Simulation summary

At the PBEsol level, cubic Pd in #225 (at 6 GPa) shows an atomic volume of 14 Å3/atom. When Pd (Fm-3m) at ambient pressure is measured, the volume is 14.71 Å³/atom (diffraction).

According to LDA, cubic double perovskite WMgBa₂O₆ has an E_form of -3.4 eV/atom.

According to PBEsol, MgZn2O3 in I4/mmm (-0.75% uniaxial strain along [001]) (remark: doubtful) has an orientationally averaged effective hole mass (harmonic average) of 0.822 mₑ and a uniaxial normal stress (compression negative) of -1.669 GPa.

According to PET-OMAD-S (machine-learned potential), cubic BAs (-2.4% biaxial strain in the (111) plane) has a strain energy of 17.24 meV/atom and an average in-plane stress (σ_xx + σ_yy)/2 (tensile > 0) of -8.806 GPa.

According to PBEsol, RuSe2 in Pnnm has a bulk modulus of 150 GPa.

According to PET-MAD-S 1.6 (machine-learned potential), trigonal GaSrGeH in #156 (+1% biaxial strain in the (0001) plane) has an atomic volume of 19 Å3/atom.

According to LDA, rock-salt CaS (+0.8% biaxial strain in the (111) plane) has an atomic volume of 22 Å3/atom. Experiment gives unstrained CaS (Fm-3m) a volume of 23.03 Å³/atom (diffraction).

At the r²SCAN level, vacancy-ordered double perovskite SnCs₂Cl₆ (-0.5% biaxial strain in the (001) plane) (remark: doubtful) shows an orientationally averaged effective hole mass (harmonic average) of 1.848 mₑ.

According to LDA, cubic Ga₃Li in #221 has an electronic density of states near the Fermi level (within about 0.2 eV) of 0.318 states/eV per atom and an average Fermi velocity of 13.03 10⁵ m/s.

According to PBEsol, trigonal PtRb₂C₂ in #164 (+3% biaxial strain in the (0001) plane, other dimensions held) (remark: doubtful) has an orientationally averaged effective hole mass (harmonic average) of 0.436 mₑ.

According to PBE, α-Sn in Fd-3m (+2.4% biaxial strain in the (111) plane) has an atomic volume of 38 Å3/atom. In the lab, unstrained Sn (Fd-3m) shows a volume of 34.19 Å³/atom (diffraction).

According to r²SCAN, ScSe in P63/mmc has an electronic density of states near the Fermi level (within about 0.2 eV) of 0.586 states/eV per atom, an average Fermi velocity of 4.067 10⁵ m/s, a G_Hill of 52.47 GPa, a VRH Young's modulus of 131.0 GPa, a single-crystal elastic constant C11 of 133.2 GPa and a single-crystal elastic constant C12 of 40.60 GPa.